With vdW-DF3-opt1, we obtain for triclinic C34H42N6NiS4 (No. 2) a V/N of 9.7 Å3/atom. In the lab, C34H42N6NiS4 (P-1) shows a volume of 10.96 Å³/atom (296 K, diffraction).
Calculations on trigonal CoRuCaO6 (No. 162) with r²SCAN (remark: doubtful: it includes the strain energy of another functional's geometry) yield an E_form of -1.51 eV atom⁻¹.
With r2SCAN+D3(BJ), we obtain for C11H24Cl6In2Te2 (P-1) a V/N of 13.4 Å3/atom.
With HISS, we obtain for Cr5B3 (I4/mcm) (-1.5% biaxial strain in the (001) plane) a V/N of 8.5 Å3/atom. Experiment gives unstrained Cr5B3 (I4/mcm) a volume of 9.18 Å³/atom (diffraction).
With GGA-PBEsol, we obtain for tetragonal ordered Y3Ru2Zn0.5Cd0.5 (No. 123) (uniaxial [001] strain of -1.5%) a V/N of 20.3 Å3/atom.
With TM, we obtain for orthorhombic AgPS (No. 62) ([010]–[100] shear strain: +3%) a total energy per atom referenced to zero strain of -0.424 meV atom⁻¹ and a shear stress τ of -0.179 GPa.
Calculations on Co7Nb6 mu phase with r²SCAN yield a magnetic moment of 0.80 μB per atom.
With rSCAN, we obtain for cubic AlRhNbLi (No. 216) (remark: doubtful: the gap is so narrow that the bands may be inverted) a conduction-band effective mass of 0.24 m_0.
Calculations on Rh4Au2Ni5 (P-1) with GGA-PBEsol (remark: without LO-TO splitting) yield a top zone-centre optical mode of 249 cm^-1.
With GGA-PBEsol, we obtain for ZnV2O4 (I41/amd) (+2% biaxial strain in the (001) plane) a V/N of 10.4 Å3/atom. As measured, unstrained ZnV2O4 (Fd-3m) has a volume of 10.62 Å³/atom (diffraction).
With r2SCAN+rVV10, we obtain for trigonal ZnSe (zinc(II) selenide) (No. 164) a V/N of 23.1 Å3/atom. Experimentally, ZnSe (F-43m) has a volume of 22.55 Å³/atom (diffraction).
Calculations on rhombohedral ordered Mg0.25Hg0.75S (No. 160) with r2SCAN0 yield a calculated smallest direct gap of 1.761 eV.
Calculations on rhombohedral SnCdF6 (No. 148) with GGA-PBEsol yield an E_form of -2.38 eV atom⁻¹.
Calculations on C7H5Br2NO2 (P-1) (at 1.5 GPa) with r2SCAN+D3(BJ) yield a V/N of 11.0 Å3/atom. Experimentally, C7H5Br2NO2 (P-1) at ambient pressure has a volume of 12.35 Å³/atom (293 K, diffraction).
Calculations on Na3Ba3Sb2Bi (P-62m) (at 3 GPa) with TPSSh yield a V/N of 32.9 Å3/atom.
Calculations on Hf2TiRuO8 (C2/m) with r²SCAN yield an E_form of -3.02 eV atom⁻¹.
With r²SCAN, we obtain for orthorhombic RhPdBaGe2 (No. 22) (I-4m2 ordering) (remark: doubtful: a label or description may not fit the structure that was computed) a unit-cell parameter a of 5.851 angstrom, a lattice parameter b of 6.226 angstrom and a c of 12.07 angstrom.
With PET-OMat-S (machine-learned potential), we obtain for rhombohedral MoHf3C2N2 (No. 166) a lowest zone-centre optic mode frequency (negative when imaginary) of 88.65 cm^-1.
With LDA+U, we obtain for trigonal ordered BaIn1.5Ga0.5O4 (No. 143) (remark: doubtful) a reciprocal of the direction-averaged inverse hole effective mass of 0.953 m_0.
With MACE-MPA-0 (machine-learned potential), we obtain for C40 VSi2 (P6422) a bulk elastic modulus of 225 GPa. As measured, it has a bulk modulus of 167.2 GPa (single crystal, Hill average of measured single-crystal elastic constants).
With LDA, we obtain for LiIn2AsS2 (I-4m2) a calculated smallest direct gap of 0.632 eV.
With HSE, we obtain for rhombohedral CoHfSi (No. 166) a DOS near E_F (about ±0.2 eV) of 0.212 states/eV per atom.
With HSE12, we obtain for hexagonal Fe4BaO7 (No. 176) (uniaxial [1-100] strain of +1.5%) (remark: not the ground state) a calculated E_gap of 3.31 eV.
Calculations on rhombohedral ordered Hg0.2Zn0.8Te (No. 160) (uniaxial [0001] strain of +2%) with Stillinger-Weber (force field) yield a total energy per atom referenced to zero strain of 2.055 meV atom⁻¹ and a uniaxial tensile stress (negative in compression) of 1.145 GPa.
With HSE, we obtain for cubic MgSe (magnesium selenide) (No. 217) a strong-absorption onset (α = 10 μm⁻¹) of 4.875 eV, a R(589 nm) of 10.47 %, a refractive index at 589 nm of 1.956, an optical constant k at λ = 589 nm of 0.000, a refractive index at 193 nm of 2.287 and an optical constant k at λ = 193 nm of 1.222. In the lab, MgSe (rock salt, Fm-3m) shows a refractive index of 2.44 (at 589 nm).
Calculations on tetragonal AuCoTi4 (No. 123) with r²SCAN yield a DOS near E_F (about ±0.2 eV) of 0.558 states/eV per atom, a spin polarisation in the vicinity of the Fermi level of 7.28 % and a largest atomic spin magnetic moment of 1.188 μ_B.
With r2SCAN+D3(BJ), we obtain for CH3Cl (P21/c) (at 4 GPa) a lowest zone-centre optic mode frequency (negative when imaginary) of 63.88 cm^-1.
With GGA-PBEsol, we obtain for orthorhombic In2La (No. 65) (in the CeIn2 lattice) a Hill shear modulus of 38.20 GPa, a Young's modulus (Voigt–Reuss–Hill average) of 97.87 GPa, a Poisson's ratio (Voigt–Reuss–Hill average) of 0.281, a speed of sound (longitudinal, polycrystalline) of 3.950 km s⁻¹, an aggregate shear-wave velocity V_S of 2.180 km s⁻¹ and an elastic Debye temperature θ_D of 246.1 K.
Calculations on orthorhombic HgFeCd2Te4 (No. 25) with HISS yield a calculated E_gap of 1.83 eV.
Calculations on monoclinic Pd6Pt2Fe (No. 12) ([001]–[010] shear strain: +1.5%) with r²SCAN yield a magnetic moment of 0.64 μB per atom.
Calculations on tetragonal Bi2CuNaO2Se2 (No. 115) with GGA-PBEsol yield a conduction-band effective mass of 0.15 m_0.
With r2SCAN+D4, we obtain for rhombohedral In2BaO4 (No. 166) a conduction-band effective mass of 0.41 m_0.